Calculated properties

formula & symmetry & method & result & observed \\
\hline
YPt2Al & P63/mmc & r²SCAN & bulk modulus 137 GPa & - \\
RbInSnBr$_{6}$ (rubidium indium tin bromide) & P312 & r2SCAN+rVV10 & band centre from the valence band top (filled shells, Sn 5s) -4.68 eV; electrons per atom (filled shells, Sn 5p) 1.4; electrons per atom (filled shells, Br 4p) 5.4; band centre from the valence band top (filled shells, Br 4p) -2.11 eV & - \\
NaBaLaH$_{6}$ (sodium barium lanthanum hydride) & P3 & r²SCAN & volume 15 Å³ per atom & - \\
CaBa$_{2}$B$_{6}$O$_{12}$ & R$\bar{3}$ & GW (G₀W₀@r2SCAN) & theoretical least direct gap 8.50 eV; quasiparticle weight at valence top 0.80; quasiparticle weight at conduction bottom 0.87; theoretical band gap with spin-orbit coupling 8.17 eV; theoretical least direct gap with spin-orbit coupling 8.50 eV & optical gap 6.97 eV (single crystal, UV transmission cutoff) \\
LaCo$_{2}$Sb$_{2}$ (lanthanum cobalt antimonide) & P4/nmm & r²SCAN & plasma frequency 3.63 eV; rms Fermi velocity 4.09 ×10⁵ m/s; resistivity times mean free path 16.2 ×10⁻¹⁶ Ω m²; lowest plasma frequency 2.64 eV; highest plasma frequency 4.03 eV; resistivity times mean free path along best axis 13.4 ×10⁻¹⁶ Ω m² & - \\
Mg$_{6}$GaSn$_{5}$ intermetallic & P2/m & r²SCAN & mean Bader basin volume (Mg) 7.7 Å³; mean Bader basin volume (Ga) 31.6 Å³; mean Bader basin volume (Sn) 38.9 Å³ & - \\
CrVW$_{2}$O$_{8}$ (chromium vanadium tungsten oxide) & Cmmm & r2SCAN+U & sizes of spin moments (with spin-orbit coupling, Cr) 2.47 μB; sizes of spin moments (with spin-orbit coupling, V) 1.55 μB; sizes of spin moments (with spin-orbit coupling, W) 0.49 μB; net spin moment (with spin-orbit coupling) 6.96 μB per formula unit & - \\
K$_{3}$OsO$_{6}$H$_{2}$ & P2$_{1}$/m & r²SCAN & electrons per atom (filled shells, H 1s) 0.3; band centre from the valence band top (filled shells, H 1s) -6.29 eV & - \\
Rb$_{8}$Au$_{2}$O$_{3}$ (rubidium gold oxide) & C2/m & r2SCAN+rVV10 & distance to the next valence band 0.00 eV & - \\
Y$_{6}$Ni$_{2}$Ga intermetallic & Immm & r²SCAN & mean Bader basin volume (Y) 21.6 Å³; mean Bader basin volume (Ni) 27.2 Å³; mean Bader basin volume (Ga) 39.4 Å³ & - \\
NiIrCl$_{6}$ (nickel iridium chloride) & P$\bar{3}$1c & r2SCAN+U+rVV10 & states at the Fermi level per eV per atom of its element (Ni 3d) 0.067; states at the Fermi level per eV per atom of its element (Ir 5d) 2.55; states at the Fermi level per eV per atom of its element (Cl 3p) 0.40 & - \\
La$_{3}$Cu$_{2}$AmO$_{8}$ (lanthanum copper americium oxide) & P4mm & r2SCAN+U & electrons per atom (filled shells, La 5d) 1.2; band centre from the Fermi level (filled shells, La 5d) -3.44 eV; electrons per atom (filled shells, La 4f) 0.2; band centre from the Fermi level (filled shells, La 4f) -2.44 eV; electrons per atom (filled shells, Cu 3d) 9.4; band centre from the Fermi level (filled shells, Cu 3d) -4.33 eV & - \\